compound	space group	case	theory	remark	result	experiment
B$_3$AlPSb$_3$	R3m	-	rSCAN	-	electronic DOS in a window of about ±0.2 eV centered on the Fermi energy 0.170 states/eV per atom	-
MgCdCu$_4$O$_6$	Pmm2	-	LDA	doubtful: a missing or small moment may come from starting with too little spin, or none	electronic DOS in a window of about ±0.4 eV centered on the Fermi energy 0.317 states/eV per atom	-
SrMgAg$_5$	I$\bar{4}$m2	-	r2SCAN+D3(BJ)-ATM	-	electronic DOS in a window of about ±0.2 eV centered on the Fermi energy 0.369 states/eV per atom	-
MgYZn$_2$In	I$\bar{4}$m2	-	PBEsol	-	electronic DOS in a window of about ±0.2 eV centered on the Fermi energy 0.484 states/eV per atom; Voigt–Reuss–Hill shear modulus 33.45 GPa; E$_{VRH}$ 86.40 GPa; single-crystal elastic constant C11 96.81 GPa; single-crystal elastic constant C12 52.66 GPa; single-crystal elastic constant C13 53.25 GPa	-
Ge$_7$STe$_6$	R$\bar{3}$m	-	r²SCAN	without LO-TO splitting	maximum zone-center phonon frequency (no LO-TO splitting) 201 cm^-1	-
W2RuPt	I4/mmm	-	optB88-vdW	-	atomic volume 15 Å^3/atom	-
Rb$_2$Sr$_2$AsSb	P4mm	-	PBEsol	-	minimum optical phonon frequency ω$_{min}$ at the Γ point (imaginary modes negative) 26.11 cm^-1	-
Ga$_4$AlP$_5$	I$\bar{4}$	-	LDA	-	E$_{form}$ -0.5 eV/atom	-
Zr$_3$Sn	P6$_3$/mmc	-	r²SCAN	-	E$_{form}$ -0.4 eV/atom	-
Sc$_2$PBi	P6$_3$/mmc	P = 0.5 GPa	HSE06	-	electronic DOS in a window of about ±0.2 eV centered on the Fermi energy 0.267 states/eV per atom	-
AgCd$_2$AlS$_4$	I$\bar{4}$2m	-	PBEsol	-	minimum optical phonon frequency ω$_{min}$ at the Γ point (imaginary modes negative) 42.54 cm^-1	-
CuPN2	I-42d	-1.6% biaxial strain in the (110) plane	r2SCAN+D3(BJ)	-	ε$_s$ 10	-
InGa$_6$As$_7$	R3m	-	PET-OMAD-S (machine-learned potential)	-	E$_{form}$ -0.3 eV/atom	-
ScCdAu$_4$	F$\bar{4}$3m	-	WC	doubtful: it includes the strain energy of another functional's geometry	E$_{form}$ -0.3 eV/atom	-
LiGaSe$_2$	P$\bar{4}$m2	-	rSCAN	-	atomic volume 23 Å^3/atom	LiGaSe2 (Pna21): volume = 22.98 Å³/atom (diffraction)
MgAs2	I4122	-	PET-OMat-S+D3(BJ) (machine-learned potential)	-	Voigt–Reuss–Hill shear modulus 12.60 GPa; E$_{VRH}$ 34.23 GPa; single-crystal elastic constant C11 43.82 GPa; single-crystal elastic constant C12 40.21 GPa; single-crystal elastic constant C13 30.45 GPa; single-crystal elastic constant C33 77.02 GPa	-
Ba$_2$NiAgAs$_2$	P$\bar{6}$m2	-	PBEsol	-	atomic volume 25 Å^3/atom	-
triclinic CuWO4	P-1	-	PBEsol	not the ground state; without LO-TO splitting	maximum zone-center phonon frequency (no LO-TO splitting) 867 cm^-1	highest zone-centre phonon = 905.9 cm⁻¹ (single crystal, Raman scattering)
AgCu$_3$	Cmmm	-	r²SCAN	-	electronic DOS in a window of about ±0.2 eV centered on the Fermi energy 0.288 states/eV per atom; ⟨v$_F$⟩ 10.38 10⁵ m/s; directionally averaged bare plasma frequency 8.820 eV; orientationally averaged ρλ figure of merit 7.518 10⁻¹⁶ Ω m²	-
CdScAlSe$_3$Te	P1	-	HSE06	-	calculated band-gap energy 2.4 eV	-
AgAlTe2	I-42d	+1.6% uniaxial strain along [110], other dimensions held	PET-OMAD-S (machine-learned potential)	-	strain energy 1.701 meV/atom; uniaxial stress (+ tensile, − compressive) 1.127 GPa	-
In5GaS8	I-4	+2% uniaxial strain along [110]	r²SCAN	-	atomic volume 24 Å^3/atom	-
BaCa	Pmmn	in the unit cell of BaSr	PBEsol	doubtful	intrinsic resistivity at 300 K 76 μΩ cm	-
PtSi	Pm$\bar{3}$m	in the unit cell of RuSi	GW (G0W0@PBE)	-	electronic DOS in a window of about ±0.2 eV centered on the Fermi energy 0.259 states/eV per atom; ⟨v$_F$⟩ 11.40 10⁵ m/s	-
Rh$_2$ZnGa	P4/mmm	-	HSE06	-	minimum optical phonon frequency ω$_{min}$ at the Γ point (imaginary modes negative) 131.8 cm^-1	-
Hf$_3$ZrTi$_2$Au$_3$Cu$_3$	Cmm2	-	r²SCAN	without LO-TO splitting	maximum zone-center phonon frequency (no LO-TO splitting) 252 cm^-1	-
Ti5Ru	Cmmm	+2% uniaxial strain along [100]	rev-vdW-DF2	-	calculated band-gap energy 0.0 eV	-
NaBeP	P63/mmc	-	HSE06	-	atomic volume 17 Å^3/atom	-
Ni$_4$Al$_3$Ge	Im$\bar{3}$m	-	PBEsol	-	E$_{form}$ -0.6 eV/atom	-
TaZr2W2Mo	Amm2	-	r²SCAN	-	electronic DOS in a window of about ±0.2 eV centered on the Fermi energy 0.997 states/eV per atom; directionally averaged bare plasma frequency 5.608 eV; orientationally averaged ρλ figure of merit 7.667 10⁻¹⁶ Ω m²	-
La$_2$AgIn$_3$	P3m1	-	HISS+SOC	-	calculated band-gap energy 0.0 eV	-
Zr$_3$TiV$_2$C$_6$	P3m1	-	optPBE-vdW	-	E$_{form}$ -0.7 eV/atom	-